Calculated properties

When Zr3Si3P8 (P-6) (at 5 GPa) is calculated with PBEsol, the density of states within about 0.4 eV of the Fermi level is 0.378 states/eV per atom.
We ran PBEsol on In6PAs5 (P3m1) and found that its density is 5.463 g/cm³, its mean distance to the nearest neighbour is 2.612 Å, its lattice constant a is 4.280 Å, its lattice constant c is 20.97 Å and its mean distance from the In site to its 4 nearest neighbours is 2.621 Å.
We ran PBEsol on SiC3 (#44) and found that its longest distance from Si to its first shell of neighbours is 1.922 Å.
We ran PBE+D3(BJ) on Ga6Te2Se3S (#8) and found that its volume is 26.1 Å³/atom.
We ran PBEsol on MgZn5O6 (P3m1) (-1.5% uniaxial strain along [1-100]) and found that its volume is 11.8 Å³/atom.
When TiSiO4 (#82) is calculated with rigid-ion Morse (force field), the shear modulus (Hill average) is 34.39 GPa, the Young's modulus (Hill average) is 93.33 GPa, the elastic constant C11 is 132.7 GPa, the elastic constant C12 is 96.50 GPa, the elastic constant C44 is 52.79 GPa and the Poisson's ratio (Hill average) is 0.357.
When AgHgIn6 (P-6m2) (-1.5% biaxial strain in the (0001) plane) is calculated with PBE, the calculated band gap is 0.00 eV.
We ran PET-OMat-S (machine-learned potential) on CdCoO2 (#123) (remark: not the ground state; without LO-TO splitting) and found that its top optical phonon is 453 cm-1.
We ran AM05 on L12 NiPt3 (remark: doubtful) and found that its net moment is 0.30 μB/atom.
We ran SevenNet-l3i5 (machine-learned potential) on a freestanding sheet of ReSeTe and found that its mean in-plane Young's modulus of the sheet is 13.21 N/m.
We ran HSE06 on Mn2ZrSnO6 (#146) and found that its calculated smallest direct gap is 3.433 eV and its largest spin moment on one atom is 4.555 μB.
We ran MACE-MPA-0 (machine-learned potential) on LiAl3 (#139) and found that its elastic constant C44 is 23.61 GPa, its Poisson's ratio (Hill average) is 0.310, its longitudinal speed of sound in a polycrystal is 6.543 km/s, its transverse speed of sound in a polycrystal is 3.433 km/s and its elastic Debye temperature is 451.0 K.
We ran PBE on MgHfP2 (#166) and found that its density of states within about 0.2 eV of the Fermi level is 0.171 states/eV per atom and its mean Fermi velocity is 5.731 10⁵ m/s.
We ran rev-vdW-DF2 on B6N5As (#38) and found that its calculated band gap is 0.00 eV.
We ran PBE on In3GaP4 (#215) and found that its volume is 24.9 Å³/atom.
When a freestanding sheet of SnHfS4 is calculated with optB88-vdW (remark: doubtful: the gap is so narrow that the bands may be inverted), the mean electron mass is 0.33 m_e.
When PbF2 (#225) is calculated with LDA, the volume is 16.3 Å³/atom. Measurements on it find a volume of 17.46 Å³/atom (diffraction).
We ran GFN1-xTB (tight binding) on InGa5N6 (#156) and found that its volume is 13.6 Å³/atom.
When MgCAg3 (#221) (keeping the MgCNi3 lattice) is calculated with PBE, the calculated band gap is 0.00 eV.
When damiaoite (PtIn2) is calculated with PET-OMat-S (machine-learned potential), the energy of formation is -0.49 eV/atom.
We ran PET-MAD-S 1.6 (machine-learned potential) on AgBeAs (P63/mmc) (remark: without LO-TO splitting) and found that its top optical phonon is 582 cm-1.
When VAl3O6 (#146) (ε_biax = -3% in the (0001) plane) is calculated with rSCAN, the net moment is 0.20 μB/atom.
When cubic double perovskite Ba2CaOsO6 (ε_biax = -1% in the (111) plane) is calculated with WC (remark: not the ground state), the net moment is 0.15 μB/atom.
When InBN2 (P3m1) is calculated with PBEsol (remark: doubtful), the mean electronic relative permittivity is 7.931.
When PdNi3Si4 (#6) (+1% uniaxial strain parallel to [100]) is calculated with PBE, the volume is 13.0 Å³/atom.
We ran HSE06@PBE on SnO2 (#180) and found that its calculated band gap is 3.66 eV. In experiments on SnO2 (rutile, P42/mnm), the band gap is 3.6 eV (single crystal).
When Zr2HfN3 (#71) is calculated with SevenNet-l3i5 (machine-learned potential), the volume is 12.1 Å³/atom.
When Cs2AuInI6 (P4/mmm) is calculated with PBEsol, the energy of formation is -1.00 eV/atom.
We ran PBE on LuAlO3 (#160) ((0001)-plane biaxial strain: -3%, cell clamped out of plane) and found that its mean distance to the nearest neighbour is 1.919 Å, its shortest distance from O to its first shell of neighbours is 1.841 Å and its longest distance from O to its first shell of neighbours is 1.896 Å.
We ran PBEsol on Nb3TaO8 (C222) (+2% biaxial strain in the (100) plane) (remark: doubtful) and found that its density of states within about 0.4 eV of the Fermi level is 0.225 states/eV per atom.
When ThNiPb (#189) is calculated with PET-OMat-S (machine-learned potential), the volume is 22.8 Å³/atom.
When TaNb4N5 (#166) (under 3 GPa pressure) is calculated with PBE (remark: doubtful), the density of states within about 0.2 eV of the Fermi level is 0.422 states/eV per atom.